Task: estimate the AM05 result for diamond (carbon).
Answer: computed lowest direct band-gap energy E_dir 5.561 eV
Measurements on it find a smallest direct gap of 7.3 eV (ultraviolet reflectance with Kramers-Kronig analysis).

Task: estimate the LAK result for Au1 Co1 Sn2 (space group R3).
Answer: density of states within about 0.4 eV of the Fermi energy 0.496 states/eV per atom